paratellurite (tellurium(IV) oxide) (+1.6% biaxial strain in the (001) plane) was studied in PBE, where its lowest optical phonon at the zone centre (negative if imaginary) equals 57.85 cm⁻¹, its mean electronic relative permittivity equals 5.503, its long-wavelength refractive index (mean over directions) equals 2.346 and its birefringence (extraordinary less ordinary index) equals 0.132. In the lab, unstrained TeO2 (P41212) shows a refractive index of 2.35. In the lab, unstrained TeO2 (alpha, tetragonal paratellurite, P41212) shows an electronic permittivity of 5.38 (single crystal, along c, 300 K, FT-IR reflectance). In the lab, unstrained TeO2 (paratellurite, P41212) shows a size of the birefringence of 0.16 (single crystal, at 589 nm).